DFT results

[PBEsol] orthorhombic cesium lead bromide (Pnma): volume = 36.7 Å³/atom [observed: volume = 39.66 Å³/atom (293 K, diffraction)]
[r2SCAN] InTi2 (Cmcm), -2.25% biaxial strain in the (001) plane: volume = 17.8 Å³/atom
[PET-OMAD-S (machine-learned potential)] Zr4GeC2P (P-6m2): volume = 15.7 Å³/atom
[PBEsol] Cd3Zn2Al (Cmmm): volume = 18.7 Å³/atom
[HSEsol+SOC] PbSnSSe (P2/m), +0.8% biaxial strain in the (010) plane: volume = 26.0 Å³/atom
[optB86b-vdW] Li2SrSiS4 (I-42m): volume = 20.2 Å³/atom
[HSE06] Mo2SrBaO8 (Pm), -0.8% biaxial strain in the (100) plane: volume = 16.7 Å³/atom
[MS-PBEl] B2Si3GeP2 (C2): volume = 15.7 Å³/atom
[SCAN+rVV10] IBr3 (P-1), at 1 GPa: volume = 32.1 Å³/atom
[SevenNet-l3i5 (machine-learned potential)] Pb4SSeTe2 (R3m), at 3 GPa: volume = 30.0 Å³/atom
[PET-OMat-S (machine-learned potential)] AuPdZr4 (P4/mmm): volume = 20.7 Å³/atom
[r2SCAN] CdLi2SiTe4 (I-42m): volume = 30.6 Å³/atom